* Y3Sc4AlN8 in Pm: GGA-PBE (remark: doubtful: the gap is so narrow that the bands may be inverted) harmonic mean of the directional hole effective masses 0.452 m0
* W2MoO9 in P-3m1: GGA-PBE (remark: doubtful: the gap is so narrow that the bands may be inverted) harmonic mean of the directional hole effective masses 1.685 m0
* ordered GeSe0.5Te0.5 in Cm, +2% biaxial (010) strain at constant perpendicular cell length: r2SCAN meta-GGA harmonic mean of the directional hole effective masses 0.269 m0, energy relative to the unstrained structure 4.320 meV per atom, ⟨σ∥⟩ (tension positive) 1.415 GPa
* MgCo2O4 in Pmmn, ε_biax = -3.6% in the (100) plane: GGA-PBE harmonic mean of the directional hole effective masses 3.095 m0, energy relative to the unstrained structure 28.45 meV per atom, ⟨σ∥⟩ (tension positive) -13.53 GPa
* ordered Hf0.25Zr0.75Se1.5S0.5, nanosheet: r2SCAN meta-GGA harmonic mean of the directional hole effective masses 0.198 m0
* In2GaAlO6 in Cm: DFT-LDA harmonic mean of the directional hole effective masses 2.629 m0
* ordered Zr0.25Ti0.75O2 in P-4m2: rev-vdW-DF2 (remark: doubtful) harmonic mean of the directional hole effective masses 2.260 m0
* S in P3221, ε_biax = +0.75% in the (0001) plane: r²SCAN+D4 harmonic mean of the directional hole effective masses 1.518 m0, energy relative to the unstrained structure 0.073 meV per atom, ⟨σ∥⟩ (tension positive) 0.167 GPa
* LiCuIn2Se4 in I-4: GGA-PBEsol harmonic mean of the directional hole effective masses 0.217 m0
* TiNiSi in F-43m: DFT-LDA harmonic mean of the directional hole effective masses 1.176 m0
* SnZn2S3 in P3m1: DFT-LDA (remark: doubtful: the gap is so narrow that the bands may be inverted) harmonic mean of the directional hole effective masses 0.474 m0
* wurtzite AlAs in P63mc, on the lattice of GaAs: GLLB-SC harmonic mean of the directional hole effective masses 0.354 m0
* Al2AsSb in R3m, +1.6% biaxial strain in the (0001) plane, other dimensions held: GGA-PBE (remark: doubtful: the gap is so narrow that the bands may be inverted) harmonic mean of the directional hole effective masses 0.151 m0
* 3R-MoS2 in R3m: LDA (VWN) harmonic mean of the directional hole effective masses 0.684 m0 [experiment: MoS2 (2H, P63/mmc): hole mass = 0.8 m_e (in the basal plane, 20 K, ARPES)]
* double perovskite Ba2CaWO6 in Fm-3m, +1.6% biaxial (001) strain at constant perpendicular cell length: GGA-PBEsol (remark: doubtful) harmonic mean of the directional hole effective masses 1.712 m0, energy relative to the unstrained structure 6.322 meV per atom
* ordered GeS0.25Se0.5Te0.25 in Pm: DFT-LDA harmonic mean of the directional hole effective masses 0.470 m0
* YSc2AlN4 in Cm, ε_biax = +0.75% in the (100) plane: GGA-PBEsol (remark: doubtful: the gap is so narrow that the bands may be inverted) harmonic mean of the directional hole effective masses 0.449 m0
* Al3AsSb2 in P3m1, -2% biaxial strain in the (10-10) plane: revTPSS harmonic mean of the directional hole effective masses 0.214 m0, energy relative to the unstrained structure 8.123 meV per atom, ⟨σ∥⟩ (tension positive) -2.398 GPa
* ordered Hf0.5Ti0.5O2 in C2/m: r2SCAN meta-GGA (remark: doubtful) harmonic mean of the directional hole effective masses 2.559 m0
* Cd2ZnSeTe2 in P3m1, +1.5% biaxial (0001) strain at constant perpendicular cell length: GGA-PBE harmonic mean of the directional hole effective masses 0.143 m0, energy relative to the unstrained structure 4.089 meV per atom, ⟨σ∥⟩ (tension positive) 1.338 GPa
* Ge6SeTe5 in Cm, +2% biaxial (001) strain at constant perpendicular cell length: r2SCAN meta-GGA harmonic mean of the directional hole effective masses 0.257 m0, energy relative to the unstrained structure 4.575 meV per atom, ⟨σ∥⟩ (tension positive) 1.375 GPa
* ZnSnO3 in C2/m, shear strain of +1.5% between the [100] and [010] directions: DFT-LDA (remark: doubtful) harmonic mean of the directional hole effective masses 2.790 m0
* Rb4GaVF12 in P-3m1, [0001] axis strained by +3%, remaining dimensions unchanged: r²SCAN+D3(BJ) (remark: doubtful) harmonic mean of the directional hole effective masses 6.459 m0
* Sr2TiPbO6 in P4/mmm: GGA-PBE (remark: doubtful) harmonic mean of the directional hole effective masses 0.548 m0